tetragonal Tl2Ba2CuO6, -1.5% (100) biaxial strain by PET-OMAD-S (machine-learned potential) → average volume per atom 15.4 A^3/atom [experiment: unstrained Tl2Ba2CuO6 (Cmce): volume = 15.87 Å³/atom (diffraction)]